DFT results

With PBEsol, we obtain for Ir2Ni2Cu2AlGa5 [I4mm, tetragonal] a volume per atom of 12.9 Å^3/atom.
Calculations on Nb7Mo [P4/mmm, tetragonal] with GFN1-xTB (tight binding) yield a bulk modulus B of 111 GPa.
With vdW-DF, we obtain for mercury(II) oxide [R3m, rhombohedral] (at the lattice parameters of CdO) a calculated electronic band gap of 0.00 eV. As measured, unstrained HgO (Pnma) has a band gap of 1.9 eV (powder).
With PBEsol+DMFT, we obtain for KFeSe3 [R-3m, rhombohedral] a max. long-lived d moment (PM state) of 0.767 μB and an instantaneous d-shell moment (maximum over sites) of 1.903 μB.
Calculations on RhPt5Cu4 [P4/mmm, tetragonal] with PBEsol+DMFT yield a max. long-lived d moment (PM state) of 0.302 μB, an instantaneous d-shell moment (maximum over sites) of 1.278 μB and a quasiparticle mass enhancement 1/Z of 1.076.
With PBEsol, we obtain for YRu4Si6 [I-42m, tetragonal] an enthalpy of formation of -0.60 eV atom⁻¹.
Calculations on K2TlPO4 [Imm2] (-0.75% biaxial strain in the (001) plane) with HSE06 yield a calculated Eg (direct) of 5.046 eV, a hole effective mass (harmonic mean over directions) of 1.150 mₑ, a strain-induced change in total energy of 0.578 meV/atom and a mean in-plane stress σ∥ (positive = tensile) of -0.564 GPa.
With r2SCAN, we obtain for ZrRh4Ga3 [R-3m, rhombohedral] an enthalpy of formation of -0.82 eV atom⁻¹.
Calculations on ScZr2Au3Al3 [Amm2] with PBEsol yield a volume per atom of 18.2 Å^3/atom.
With PBEsol, we obtain for TiMnV4Mo2 [Pmmn, orthorhombic] ((001) biaxial strain, ε = -2.4%) a density of electronic states g(E) within roughly 0.4 eV on either side of the Fermi level of 1.062 states/eV per atom, a strain-induced change in total energy of 13.24 meV/atom and a mean in-plane stress σ∥ (positive = tensile) of -6.648 GPa.
Calculations on Y3IrAl3SnGe [P-6, hexagonal] (under uniaxial strain of +1.5% in the [11-20] direction, other dimensions fixed) with HISS yield a density of electronic states g(E) within roughly 0.2 eV on either side of the Fermi level of 0.202 states/eV per atom.
Calculations on AuCu2GeTe4 [I-42m] with HSE06 (remark: doubtful: it includes the strain energy of another functional's geometry) yield an enthalpy of formation of -0.15 eV atom⁻¹.